DFT results

compound  space group  case  theory  remark  result  measured
Ga5AlTe6  Cm  -  HSE06+D3(BJ)  -  calculated band gap 1.64 eV  -
PbZnCu2S4  I-4  -  PET-OMAD-S (machine-learned potential)  -  mean atomic volume 20.1 Å3/atom  -
YFBr2  P63/mmc  -  rVV10  -  mean atomic volume 24.0 Å3/atom  -
Ca2NCl  R-3m  -  DFT-HSE06  -  calculated minimum direct band gap 3.523 eV  -
LaTlSTe  R3m  -  DFT-r2SCAN  -  mean atomic volume 33.7 Å3/atom  -
AgScTe2  P-4m2  -  DFT-r2SCAN  -  mean atomic volume 34.0 Å3/atom  -
Pt3Al  Pm-3m  -0.8% biaxial strain in the (110) plane  HISS+SOC  -  lowest q = 0 optical phonon frequency ν_opt (minus sign if imaginary) 115.5 1/cm  -
Pb4Se3S  Pm-3m  -  DFT (LDA)  -  alloy formation enthalpy from the Fm-3m parent compounds PbSe and PbS 9.214 meV per atom  -
In2Ga4PBi5  P3m1  -  DFT-HSE06  -  mean atomic volume 31.9 Å3/atom  -
BiLi6Sb  Pmmn  2 + 2 superlattice  DFT-r2SCAN  doubtful  average electron effective mass 0.35 m_e  -
MoNb3W4  Cm  -  DFT-HSE06  -  E_f -0.07 eV/atom  -
CdHgZn2TeSe3  Cm  -  DFT-HSE06  -  mean bond length at the Se site for 4-fold coordination 2.589 Å; mean bond length at the Te site for 4-fold coordination 2.705 Å  -
Zr3HfN2  Amm2  -  DFT-r2SCAN  -  electronic density of states near the Fermi level (within about 0.2 eV) 0.425 states/eV per atom  -
K2AuCuS2  C2/m  -  SevenNet-l3i5 (machine-learned potential)  -  mean atomic volume 30.5 Å3/atom  -
Cd2Ca2SiGe  Imma  -  DFT-PBEsol  doubtful  electronic density of states near the Fermi level (within about 0.4 eV) 0.261 states/eV per atom  -
SnBiTlHgBr4  Cm  -  r2SCAN+D3(BJ)  -  mean atomic volume 35.3 Å3/atom  -
NiBaPF  P4/nmm  -  BEEF-vdW  -  electronic density of states near the Fermi level (within about 0.2 eV) 0.428 states/eV per atom  -
MgAg2SiO4  I-42m  -  DFT-HSE06  -  mean atomic volume 13.0 Å3/atom  -
Cu2ZnSiS2Se2  C2  -  DFT-PBEsol  -  bulk elastic modulus 82 GPa  -
Ba4TeSI2  P2/m  -  DFT-PBEsol  -  lowest q = 0 optical phonon frequency ν_opt (minus sign if imaginary) 44.02 1/cm  -
Cu3Pt2  R-3m  +1.2% biaxial strain in the (0001) plane  vdW-DF-C09  -  mean atomic volume 13.3 Å3/atom  -
FrTl2NbSe4  I-42m  -  r2SCAN+D3(BJ)-ATM  -  E_f -0.89 eV/atom  -
AlWB MAB phase  -  -  DFT-PBEsol  -  mean atomic volume 11.5 Å3/atom  -
Sn2WNb3  Amm2  -  PET-OMat-S (machine-learned potential)  -  shear modulus (VRH average) 74.50 GPa; Young's modulus (Voigt–Reuss–Hill average) 192.7 GPa; VRH Poisson's ratio 0.293; aggregate compressional wave velocity V_P 4.992 km s⁻¹; aggregate shear-wave velocity V_S 2.699 km s⁻¹; Debye temperature (elastic) 336.4 K  -
Sc4Ni3Mg  Im-3m  -  DFT-PBEsol  -  E_f -0.29 eV/atom  -
WV5C3  P3m1  -  DFT-PBEsol  -  lowest q = 0 optical phonon frequency ν_opt (minus sign if imaginary) 72.61 1/cm; phonon-induced electrical resistivity parallel to the basal plane at room temperature 25.93 μΩ-cm; phonon contribution to the c-axis resistivity at room temperature 19.30 μΩ-cm; electron-phonon coupling strength λ 0.250; electronic mean free path ℓ at room temperature 7.724 nm  -
Hg2Cd3S4Te  Imm2  at 2 GPa  DFT-r2SCAN  without LO-TO splitting  highest Γ-point phonon frequency 282 1/cm  -
TaHfVC3  Imm2  -  DFT (LDA)  -  electronic density of states near the Fermi level (within about 0.2 eV) 0.377 states/eV per atom  -
tetragonal MnN  -  +3% uniaxial strain along [110]  DFT-r2SCAN  -  electronic density of states near the Fermi level (within about 0.4 eV) 0.298 states/eV per atom; maximum zone-centre vibrational frequency of the computational cell 563.9 1/cm; maximum site-projected spin moment 3.465 μB; uniaxial stress (+ tensile, − compressive) 5.940 GPa  unstrained MnN (θ, tetragonally distorted rocksalt, I4/mmm): ordered moment 3.3 μB (for Mn, 298 K, neutron powder diffraction)
Cd3MgSeTe3  P3m1  +0.75% uniaxial strain along [11-20]  DFT-r2SCAN  -  mean atomic volume 33.3 Å3/atom  -
NiCoLaAs2  I-4m2  -3% uniaxial strain along [001], other dimensions held  MACE-MPA-0 (machine-learned potential)  -  lowest q = 0 optical phonon frequency ν_opt (minus sign if imaginary) 19.54 1/cm  -
InP  P42/mnm  -  DFT-r2SCAN  -  mean atomic volume 27.1 Å3/atom  InP (F-43m): volume 25.03 Å³/atom (diffraction)